DFT results

ZrPO₃N [No. 46] / DFT-HSE06 / calculated smallest direct gap: 5.31 eV
zincblende mercuric sulfide / DFT-r2SCAN / ΔHf: -0.2 eV atom⁻¹ [experimental value: formation enthalpy = -53.6 kJ/mol, or -0.278 eV/atom (black, cubic)]
In₃Cr₅O₁₂ [No. 146] / r2SCAN+U / ΔHf: -2.1 eV atom⁻¹
CaMg2Sb2 [P-3m1] / r2SCAN+rVV10 / ρ_calc: 3.92 g/cm3 / decomposition energy ΔEd (compound minus competing phases): -102 meV per atom / crystal binding energy relative to isolated atoms: 3.17 eV atom⁻¹ [experimental value: density = 3.95 g/cm³ (Al2CaSi2 type, direct density measurement)]
LiTiPd₂ [No. 139] / DFT-r2SCAN / net magnetic moment μ: 0.0 μ_B/atom
LiLaI₂ [No. 187] / DFT-PBEsol / electron-phonon resistivity at 300 K: 53 μΩ-cm
Cs₂TlBiCl₆ [No. 225] / DD-RSH-CAM with spin-orbit coupling / offset of the lowest direct gap above the band gap calculated with DD-RSH-CAM: 0.00 eV
YCuSi [No. 109] / DFT-r2SCAN / net magnetic moment μ: 0.0 μ_B/atom
Tl₂CaSnTe₄ [No. 121] / r2SCAN+rVV10 / volume per atom: 34 Å³/atom
ThNi₂Si₂ [No. 139] / DFT-r2SCAN / bandwidth of hyperbolic dispersion: 0.00 eV / chroma C*: 6 / lightness in CIE L*a*b* colour space: 73 / CIELAB a*: 6 / b* (yellowness/blueness): -3 / minimum ħω_p over polarizations: 4.10 eV
NaLiGa₂S₄ [No. 82] / DFT-r2SCAN / volume per atom: 22 Å³/atom
LaCuH6 [R-3m] / DFT-r2SCAN / ρ_calc: 4.67 g/cm3 / crystal binding energy relative to isolated atoms: 2.83 eV atom⁻¹ / DOS at the Fermi level: 0.302 per eV per atom
Pa2SnO6 [P-31m] / r2SCAN+rVV10 / conduction-band effective mass: 3.46 m_0
Re₃N [No. 187] / DFT-PBEsol / resistivity anisotropy ρ_max/ρ_min: 1.61 / phonon-limited resistivity along the most conductive direction at 300 K: 9.88 μΩ-cm / line resistivity at 8 nm linewidth and 300 K (square cross-section): 13.5 μΩ-cm
TlCuS [No. 129] / DFT-HSE06 / calculated energy band gap: 0.7 eV
24R-silicon carbide / DFT-HSE06 / calculated smallest direct gap: 3.81 eV [experimental value: SiC (3C, F-43m): smallest direct gap = 6.0 eV (298 K)]
ThCl₄ (thorium(IV) chloride) [No. 88] / r2SCAN+D4 / calculated energy band gap: 4.2 eV
Bi₄Ga₂Se₉ [No. 12] / DFT-r2SCAN / optical permittivity ε_opt: 10.29
ZrZnGaAl [No. 47] / DFT-r2SCAN / line resistivity at 8 nm linewidth and 300 K (square cross-section, r2SCAN): 26.2 μΩ-cm
SrNiSi₃ [No. 107] / DFT-r2SCAN / electron-phonon resistivity at 300 K: 20 μΩ-cm
Li₅AgAs₂ [No. 122] / a calculation of effective masses (r2SCAN on HSE06's structure, without spin-orbit coupling) / hole effective mass in the lightest direction: 0.41 m_0 / hole effective mass in the heaviest direction: 0.43 m_0 / vertical energy spacing from the valence band edge to the next band below: 0.07 eV / minimum CB to CB+1 separation ΔE_min around the CBM: 0.00 eV / minimum splitting between the top two valence bands near the VBM: 0.01 eV / larger of the average electron and hole effective masses in r2SCAN: 0.45 m_0
RbAlO₂ (rubidium aluminate) [No. 227] / DFT-r2SCAN / calculated energy band gap: 4.2 eV
AuPbBi [No. 129] / DFT-r2SCAN / ΔHf: 0.0 eV atom⁻¹
NaTlCl₄ [No. 88] / DFT-r2SCAN / volume per atom: 27 Å³/atom
AuSiAs [No. 29] / DFT-r2SCAN / ρ_calc: 7.83 g/cm3 / crystal binding energy relative to isolated atoms: 3.66 eV atom⁻¹
CaCuSbF [No. 129] / DFT-PBEsol / phonon-limited resistivity along the most conductive direction at 300 K: 23.53 μΩ-cm / resistivity anisotropy ρ_max/ρ_min: 174.06 / electron-phonon resistivity at 77 K in the Ziman approximation: 7.82 μΩ-cm / temperature coefficient of resistivity (TCR) due to electron-phonon scattering at 300 K: 0.34 % per K / τ_Drude(300 K): 7.6 fs / plasma frequency (PBEsol): 4.27 eV
B₂SO₆ [No. 122] / DFT-r2SCAN / ΔHf: -1.9 eV atom⁻¹
CsBaSn₄ [No. 216] / DFT-r2SCAN / ΔHf: -0.4 eV atom⁻¹
PbPtCl₆ (lead hexachloroplatinate) [No. 166] / DFT-r2SCAN / peak thermoelectric power factor (PF) for electrons along the most favorable axis at 600 K with a constant relaxation time of 10 fs: 65.5 μW/(cm K²) / doping-optimized p-type power factor along the most favorable axis at 600 K for a 10 fs scattering time: 73.4 μW/(cm K²) / inertial (conductivity) effective mass at 10²¹ electrons/cm³ and 600 K: 0.65 m_0 / m*_cond (p = 10²¹ cm⁻³, T = 600 K): 3.75 m_0 / complexity factor Nv*K* for n-type doping of 10²¹ carriers/cm³ at 600 K: 5.0 / complexity factor Nv*K* for p-type doping of 10²¹ carriers/cm³ at 600 K: 1.2
Ba₈PbP₄ [No. 82] / DFT-r2SCAN / net magnetic moment μ: 0.2 μ_B/atom
HoHg [No. 221] / PBEsol, at 300 K with vibrations / finite-temperature volume V at 300 K (DFT-PBEsol, vibrations included): 24.38 Å³/atom [experimental value: volume = 24.51 Å³/atom (diffraction)]
CsK₃Au₃ [No. 176] / DFT-r2SCAN / ΔHf: -0.3 eV atom⁻¹